First-principles data

With r²SCAN, we obtain for an ordered substitutional alloy with Al occupying 1/16 of the Si sites in Si (Fd-3m) (electrically neutral F-43m cell of Si15Al, tensile test along [111], fully relaxed apart from the imposed strain) a true stress at 1% tensile strain of 1.28 GPa, a true stress at 2.5% tensile strain of 3.38 GPa, a true stress at 5% tensile strain of 7.09 GPa, a true stress at 7.5% tensile strain of 10.8 GPa, a true stress at 10% tensile strain of 14.2 GPa and a true stress at 12.5% tensile strain of 17.1 GPa.
With r²SCAN+rVV10, we obtain for the reaction Si-O + HF → Si-F + H-O of one molecule with one Si-O bond in SiO2 in the amorphous state (one scissile bond of 1.62 Å selected for a low-lying transition state, with 4 O around the target Si and 2 Si around the leaving O, whose other bond is at 128° to it) (remark: this method missed its lab check on reaction energies; a learned potential made the glass) an energy of reaction from the separated gas molecule and glass, negative when energetically favored of -0.33 eV.
With r²SCAN on r²SCAN+rVV10 geometries, we obtain for the adsorbed product of the step Hf-N-H* + WF6 → Hf-N-WF5* + HF (earlier: HfCl4 binds at N-H and loses Cl as HCl, then NH3 replaces the grafted group's Cl with NH2, releasing HCl (three times)) on Si3N4(0001) (β phase, NH2: 6.0 nm⁻², NH: 6.0 nm⁻²) (θ = 0.67 nm⁻²) (remark: the product may have lower forms) an E_vac(with adsorbate) − E_vac(without adsorbate) of 1.53 eV.
Calculations on the product complex of the gas-phase ligand exchange Ru(C2H5)Cp(CO)2 + AlH3 → RuHCp(CO)2 + AlH2(C2H5) (singlet spin state) with ωB97X-D3(BJ) yield a Ru–C separation for the bond that undergoes scission in the reaction of 3.99 Å, a MBO of the Ru–C bond that breaks in the reaction of 0.00, an Al–H separation for the bond that undergoes scission in the reaction of 1.94 Å, a MBO of the Al–H bond that breaks in the reaction of 0.20, a r(Ru–H) for the bond made in the reaction of 1.61 Å and a Ru-H MBO (bond formed on reaction) of 0.68.
Calculations on the reaction Sc(CH3NC(CH3)NCH2)(Me-amd)* → Sc(Me-amd)* + CH3NC(CH3)NCH2* on Sc/Si-terminated ScSi(010) (axes c < a < b) (Me-amd: N,N'-dimethylacetamidinate) with RPBE//rev-vdW-DF2 (remark: the program warned about an electronic state) yield a forward barrier E_a,fwd, referenced to the adsorbed reactant of 2.08 eV.
Calculations on the gas-phase reaction Zr(CH3O)(MeCp)2(CH3) → Zr(MeCp)2(CH3) + CH3O with rev-vdW-DF2//PBE0-D3(BJ) (remark: not checked against measurements) yield a reaction enthalpy at 298 K of 420.9 kJ mol⁻¹.
Calculations on HfCl4 adsorbed on a full inhibitor layer of trimethylamine (bound by NMe3 → C3H8N* + ½ H2; 3.2 per nm²), less one molecule per cell, on bare Ru(0001) (1.57 nm² cell) with r²SCAN+rVV10 (remark: not checked against measurements) yield a molecular adsorption energy (negative if bound) of -2.49 eV.
With r²SCAN+rVV10//rev-vdW-DF2, we obtain for SiBrI3/TaSi2(10-12) (Si-terminated) (remark: the same calculation in rev-vdW-DF2 missed its lab check on binding energies; some starts fell apart, so it may be short-lived) a ΔG_ads (harmonic approximation, 200 °C, 10 Pa) of 0.64 eV, a ΔG_ads (harmonic approximation, 300 °C, 10 Pa) of 0.91 eV and a ΔG_ads (harmonic approximation, 400 °C, 10 Pa) of 1.18 eV.
Calculations on the gas-phase dissociation GeMe(NH2)⁺ → Ge(NH2)⁺ + CH3 with ωB97M-V//ωB97X-D3(BJ) (remark: not checked against measurements) yield a D(0 K) of 1.34 eV.
In experiments on Ba2Pd5Ge4 (Cmce), a = 10.93, b = 14.164, c = 5.881 Å (173 K, diffraction, on the paper's own axes). Calculations on barium palladium germanide (Ba2Pd5Ge4) (Cmce) (c < a < b setting) with r²SCAN yield a lattice parameter a of 11.083 Å, a b-axis lattice constant of 14.214 Å and a unit-cell parameter c of 5.905 Å.
Calculations on the beta-Sn [010](102) STGB with r²SCAN (remark: not checked against measurements; r2SCAN puts another bulk phase lower; a lower structure may exist; may depend on the cell's size) yield a work of decohesion to relaxed, pristine free surfaces of 0.68 J/m^2.
With r²SCAN+rVV10, we obtain for pseudomorphic Ta on Ti(0001) (1 monolayer) (remark: the slab's magnetism may be an artefact) an electron work function of 5.14 eV, a nearest-neighbor distance from the first layer to substrate Ti of 2.73 Å, an absolute Hirshfeld spin moment per atom of the top layer of 0.00 μB and a top-layer ε_d relative to E_F of 1.23 eV.
Calculations on the gas-phase dissociation SiH2(iBu) → SiH2 + iBu with r²SCAN-D4//ωB97X-D3(BJ) (remark: not checked against measurements) yield a BDE at 0 K of 2.77 eV.
Calculations on CaF2-type NiSi2 with PBEsol + Boltzmann transport (remark: the same calculation in r2SCAN missed its lab check) yield an electron mean free path λ at 295 K, from the ρλ product and the phonon-limited resistivity of 11.9 nm and a current-weighted electron mean free path at 295 K of 13.7 nm.
Calculations on Al-site Ge (GeAl) in wurtzite AlN (q = -1) with r²SCAN yield an average partial charge from Bader analysis of 3 nitrogen atoms 2.0 Å away from the defect center of -2.20 e, a q_Bader(N) for one atom 2.7 Å from the defect center of -2.38 e, an average partial charge from Bader analysis of 9 aluminum atoms 3.1 Å away from the defect center of 2.41 e, an average partial charge from Bader analysis of 2 aluminum atoms 3.2 Å away from the defect center of 2.41 e, a q_Bader(Al) for one atom 4.7 Å from the defect center of 2.43 e and an average partial charge from Bader analysis of 2 nitrogen atoms 4.8 Å away from the defect center of -2.41 e.
Calculations on wurtzite Al0.67Sc0.33N with Ti on 2.08% of the cation sites and C on 2.08% of the anion sites (stress-free, one quasi-random Al31Sc16TiCN47 cell, uniform polarization reversal through the layered hexagonal structure) with HSE06 on r²SCAN+rVV10 geometries yield a calculated bandgap energy (at the transition state) of 2.52 eV.